trigonal CN2Nb6 (P312, No. 149) by BEEF-vdW → V/N 14 Å³/atom
anhydrite (CaSO4) (Cmcm), +0.8% uniaxial strain along [100] by DFT-LDA → V/N 12 Å³/atom; vs measured: unstrained CaSO4 (Cmcm): volume = 12.71 Å³/atom (diffraction)